Computed values

Nb3AsP2 (Cm) by GGA-PBE (remark: doubtful: it includes the strain energy of another functional's geometry) → formation enthalpy -0.88 eV per atom
Cr2SeTe (P4mm) by GGA-PBEsol (remark: doubtful: it includes the strain energy of another functional's geometry) → formation enthalpy -0.04 eV per atom
Cu2InScO4 (P-3m1) by DFT-LDA (remark: doubtful: it includes the strain energy of another functional's geometry) → formation enthalpy -2.00 eV per atom
HfTiSi2 (P21/m) by MACE-MPA-0 (machine-learned potential) → formation enthalpy -0.77 eV per atom
YAgF4 (R-3m) by DFT-LDA (remark: doubtful: it includes the strain energy of another functional's geometry) → formation enthalpy -3.30 eV per atom
Fe6Co4NiPt (C2/m) by PET-OMat-S (machine-learned potential) → formation enthalpy -0.03 eV per atom
SnSi4Ge5 (I-4) by PET-MAD-S 1.6+D3(BJ) (machine-learned potential) → formation enthalpy 0.03 eV per atom
HfZrBr8 (P2) by r2SCAN meta-GGA (remark: doubtful: it includes the strain energy of another functional's geometry) → formation enthalpy -1.76 eV per atom
Ga4As2BrCl (Pm) by GGA-PBEsol → formation enthalpy -0.27 eV per atom
BaSrTiNbO6 (Pmmm) by rSCAN (remark: doubtful: it includes the strain energy of another functional's geometry) → formation enthalpy -3.26 eV per atom
SnPtSe4 (P2/m) by PBE+D3(BJ) → formation enthalpy -0.39 eV per atom
Zn2SSe (R3m) by PET-OMat-S+D3(BJ) (machine-learned potential) → formation enthalpy -0.75 eV per atom
ThSi2-type BaGe2 (I41/amd) by BLYP (remark: doubtful: it includes the strain energy of another functional's geometry) → formation enthalpy -0.51 eV per atom
AlInPO5 (P1) by GGA-PBEsol → formation enthalpy -2.30 eV per atom
Nb3Mo4 (C2/m) by GGA-PBEsol (remark: doubtful: it includes the strain energy of another functional's geometry) → formation enthalpy -0.11 eV per atom
Rb2LiRhCl6 (P-3m1) by r2SCAN meta-GGA (remark: doubtful: it includes the strain energy of another functional's geometry) → formation enthalpy -1.70 eV per atom
LaYRh6B2 (P4/mmm) by r2SCAN+rVV10 → formation enthalpy -0.77 eV per atom
Hf3Mo2WN6 (P3) by GGA-PBE → formation enthalpy -1.05 eV per atom
CaCu5-type YNi5 by vdW-DF-cx (remark: doubtful: it includes the strain energy of another functional's geometry) → formation enthalpy -0.32 eV per atom; vs expt.: formation enthalpy -204.6 kJ/mol (298 K, experimental value quoted from Pasturel et al.)
demicheleite-(Br) (bismuth sulfobromide) by LAK (remark: doubtful: it includes the strain energy of another functional's geometry) → formation enthalpy -0.70 eV per atom; vs expt.: formation enthalpy -168 kJ/mol, or -0.581 eV per atom (give or take 0.02, at 298 K, from decomposition pressures)
Ga4Al3InSb8 (R3m) by GGA-PBE (remark: doubtful: it includes the strain energy of another functional's geometry) → formation enthalpy -0.13 eV per atom
BaSr2Ti3O9 (P-3m1) by GGA-PBE → formation enthalpy -3.12 eV per atom
Zn3SeTe2 (C222) by GGA-PBEsol → formation enthalpy -0.47 eV per atom
Ti2NiSn (Ama2) by GGA-PBE → formation enthalpy -0.26 eV per atom
Ge3Si6C (Cm) by GGA-PBE (remark: doubtful: it includes the strain energy of another functional's geometry) → formation enthalpy 0.21 eV per atom
SnGeO4 (I41md) by PBEsol+D3 (remark: doubtful: it includes the strain energy of another functional's geometry) → formation enthalpy -1.77 eV per atom
W3MoO8 (Imm2) by DFT-LDA (remark: doubtful: it includes the strain energy of another functional's geometry) → formation enthalpy -2.35 eV per atom
Al4Sb3As (P-43m) by PBE+D3(BJ) → formation enthalpy -0.16 eV per atom
zirconium titanate (Pmn21) by MACE-MPA-0 (machine-learned potential) → formation enthalpy -3.30 eV per atom; vs expt.: ZrTiO4 (Pbcn): formation enthalpy -2024.1 kJ/mol, or -3.4964 eV/atom (298 K)
indium monotelluride (I4/mcm) by revTPSS (remark: doubtful: it includes the strain energy of another functional's geometry) → formation enthalpy -0.28 eV per atom; vs expt.: formation enthalpy -71.2 kJ/mol, or -0.369 eV/atom (298.15 K, direct synthesis in a calorimetric bomb)
Sn2Pb2P2BrCl (P2/m) by DFT-LDA → formation enthalpy -0.53 eV per atom
WZ indium arsenide by r2SCAN+rVV10 (remark: doubtful: it includes the strain energy of another functional's geometry) → formation enthalpy -0.35 eV per atom; vs expt.: InAs (ZnS type, F-43m): formation enthalpy -57.7 kJ/mol (298 K)